Computed values

Crystal; Space group; System; Theory; Result; experimental value
Bi2YO4Cl; P4/mmm; -; HSE06@PBE; computed bandgap 2.41 eV; optical gap = 2.5 eV (from a Tauc plot that assumes an indirect gap, at an unstated temperature, by diffuse reflectance, on a powder)
HfZrO4 (hafnium zirconate); P-4m2; -3% strain along [001], no Poisson relaxation; GW (G0W0@LDA); computed minimum vertical band gap 5.908 eV; -
NbTiO4; Cmmm; -; revPBE; average DOS within approximately ±0.2 eV of the Fermi level 0.568 states/eV per atom; -
Mo4SSe7; Pm; -; r2SCAN+D3(BJ); average volume per atom 20.2 Å³ per atom; -
spinel cadmium thiochromite; Fd-3m; -; PBEsol; average volume per atom 18.7 Å³ per atom; volume = 19.05 Å³/atom (diffraction)
ScInAl2N4; P3m1; -1.5% biaxial strain in the (11-20) plane; PBE; "unit-cell parameter a 3.306 Å; c-axis lattice parameter 10.60 Å; calculated density 4.402 g/cc; mean nearest-neighbour distance 1.946 Å; shortest bond length from In to its first coordination sphere 2.092 Å; longest center-to-vertex distance in the In coordination polyhedron 2.206 Å"; -
ZrSi4GeN8; I-4; (001) plane strained biaxially by +1.6%; PBE; average volume per atom 11.0 Å³ per atom; -
TlI (thallous iodide); -; isolated sheet, biaxially strained in plane by +4.5%; SCAN; computed bandgap 3.24 eV; -